Calculated properties

B1 cerium nitride was studied in DFT-r2SCAN, where its formation enthalpy equals -1.70 eV atom⁻¹. As measured, CeN (Fm-3m) has a formation enthalpy of -78 kcal/mol (298 K).
Within vdW-DF3-opt2, ScF3 (Pm-3m) is found to have an orientation-averaged shear modulus G of 42.4 GPa, an orientation-averaged Young's modulus of 111 GPa, an isotropic Poisson's ratio of 0.305, an elastic stiffness constant C$_{11}$ of 247 GPa, an elastic stiffness constant C$_{12}$ of 18.1 GPa and an elastic stiffness constant C$_{13}$ of 18.1 GPa.
distorted rutile molybdenum dioxide was studied in RPBE, where its formation enthalpy equals -1.74 eV atom⁻¹. When it is measured, the formation enthalpy is -140 kcal/mol, or -2.02 eV/atom.
Within HSEsol, CsSmCdSe$_{3}$ (Cmcm, no. 63) (remark: 4f levels left out) is found to have a calculated E$_{g}$ of 2.96 eV. Measurements on it find a band gap of 2.47 eV (single crystal, (010) face).
Ca$_{4}$GdO(BO$_{3}$)$_{3}$ (gadolinium calcium oxyborate) (Cm, no. 8) was studied in revPBE+D3 (remark: of the electrons alone, at long wavelengths), where its refractive index equals 1.80 and its birefringence equals 0.0372. In experiments on it, the size of the birefringence is 0.033 (single crystal, at 1064 nm).
cubic perovskite strontium germanate was studied in vdW-DF2, where its bulk elastic modulus equals 134 GPa. When SrGeO3 (Pm-3m) is measured, the bulk modulus is 194 GPa (powder X-ray diffraction in a diamond anvil cell).
CoP (Pnma) was studied in r2SCAN+D3, where its a equals 4.978 angstrom, its b equals 3.241 angstrom and its unit-cell parameter c equals 5.510 angstrom. Experiment gives it a = 5.076, b = 3.281, c = 5.599 Å (diffraction, on the paper's own axes).
Within rVV10, EuPO$_{4}$ (europium phosphate) (P2$_{1}$/c, no. 14) is found to have a volume per atom of 12.3 Å3/atom. In the lab, it shows a volume of 11.73 Å³/atom (diffraction).
HoIr2 (Fd-3m) was studied in DFT-PBE, where its formation enthalpy equals -0.82 eV atom⁻¹.
Within r2SCAN+D4, CuAs2O4 (P42/mbc) is found to have a net magnetic moment μ of 0.14 μB/atom. In experiments on it, the saturation moment per atom is 0.15 μB (tetragonal trippkeite (schafarzikite type), 1.85 K, SQUID magnetization).
rocksalt europium selenide was studied in DFT (LDA), where its volume per atom equals 25.6 Å3/atom. Experimentally, it has a volume of 29.66 Å³/atom (diffraction).
chalcopyrite lithium indium telluride (geometry optimized at the r²SCAN+rVV10 level) was studied in r2SCAN0, where its calculated lowest direct bandgap equals 3.20 eV. Measurements on LiInTe2 (I-42d) find a band gap of 1.46 eV (chalcopyrite).
jadarite (NaLiHSiB$_{3}$O$_{8}$) was studied in PBEsol, at 300 K with vibrations, on the crystal relaxed again in that, where its volume per atom equals 10.1 Å3/atom. In experiments on NaLiHSiB3O8 (P21/c), the volume is 9.90 Å³/atom (298 K, diffraction).
CdI2-type germanium diiodide (P-3m1, no. 164) was studied in optB86b-vdW, where its calculated E$_{g}$ equals 1.91 eV. In experiments on GeI2 (P-3m1), the band gap is 2.59 eV (optical measurement).
Within r2SCANh, AlB2-type thorium disilicide is found to have an a of 4.107 angstrom and a unit-cell parameter c of 4.175 angstrom. As measured, it has a = 4.136, c = 4.126 Å (X-ray diffraction).
Within DFT-r2SCAN, CsMnBr3 (P63/mmc) is found to have a volume per atom of 33.1 Å3/atom. Measurements on it find a volume of 32.76 Å³/atom (diffraction).
LiH (Fm-3m) was studied in LAK, where its TO(Γ) frequency equals 626 cm⁻¹. Measurements on it find a zone-centre TO phonon of 584 cm⁻¹ (table mostly at 300 K).
Within r2SCAN0, zincblende copper iodide is found to have an orientation-averaged shear modulus G of 14.6 GPa, an orientation-averaged Young's modulus of 39.1 GPa, an isotropic Poisson's ratio of 0.336, an elastic stiffness constant C$_{11}$ of 51.1 GPa, an elastic stiffness constant C$_{12}$ of 34.2 GPa and an elastic stiffness constant C$_{13}$ of 34.2 GPa. Experiment gives it a C11 of 45.1 GPa (sphalerite) and a C12 of 30.7 GPa (sphalerite).
KEuGeS$_{4}$ (P2$_{1}$, no. 4) was studied in DFT-PBE (remark: the same as without the splitting, since it is a metal in PBE), where its highest Γ phonon frequency (with NAC) equals 388 cm⁻¹.
Within LAK, NaBrO3 (sodium bromate) (P213) is found to have a volume per atom of 14.6 Å3/atom. Experiment gives it a volume of 15.09 Å³/atom (diffraction).
Within revPBE, Na$_{2}$In$_{2}$SiS$_{6}$ (Cc, no. 9) is found to have an a of 12.294 angstrom, a b of 8.171 angstrom, a unit-cell parameter c of 12.630 angstrom and an angle β between lattice vectors a and c of 107.62 degrees.
CsLaP$_{4}$O$_{12}$ (P2$_{1}$, no. 4) was studied in BLYP, where its a equals 7.397 angstrom, its b equals 9.513 angstrom, its unit-cell parameter c equals 9.060 angstrom and its angle β between lattice vectors a and c equals 99.46 degrees.
Na$_{3}$VB$_{6}$O$_{13}$ (P2$_{1}$2$_{1}$2$_{1}$, no. 19) was studied in DFT-PBEsol, where its formation enthalpy equals -2.43 eV atom⁻¹.
SrCu$_{2}$O$_{2}$ (I4$_{1}$/amd, no. 141) was studied in DFT-PBE, where its unit-cell parameter c equals 9.815 angstrom. In the lab, it shows a = 5.48, c = 9.82 Å.
IrSn$_{2}$ (Fm-3m, no. 225) was studied in vdW-DF3-opt2, where its formation enthalpy equals -0.25 eV atom⁻¹.
Within B3LYP, olivine lithium manganese phosphate is found to have a calculated lowest direct bandgap of 5.65 eV.
Within vdW-DF3-opt2, ilmenite nickel(II) titanate is found to have a formation enthalpy of -2.27 eV atom⁻¹. As measured, it has a formation enthalpy of -1202.4 kJ/mol (298 K).
Within HSE06+D3, delafossite LaCuO2 (R-3m) (remark: without LO-TO splitting) is found to have a highest Γ-point phonon frequency of 663 cm⁻¹. Measurements on it find a highest zone-centre phonon of 652 cm⁻¹ (3-layer polytype, powder, Raman).
Ni$_{3}$B (trinickel boride) (Pnma, no. 62) was studied in DFT-PBE, where its a equals 5.185 angstrom, its b equals 6.642 angstrom and its unit-cell parameter c equals 4.398 angstrom. In experiments on it, a = 5.227, b = 6.613, c = 4.39 Å (powder XRD, on the paper's own axes).
Within RPBE, monoclinic thorium dicarbide is found to have a formation enthalpy of -0.24 eV atom⁻¹. Experimentally, it has a formation enthalpy of -122.2 kJ/mol (monoclinic, 298 K).
scandium aluminate perovskite (Pnma, no. 62) was studied in HSEsol, where its calculated E$_{g}$ equals 6.61 eV.
K2AgVS4 (Fddd) was studied in revPBE+D3, where its volume per atom equals 24.6 Å3/atom. When it is measured, the volume is 26.18 Å³/atom (diffraction).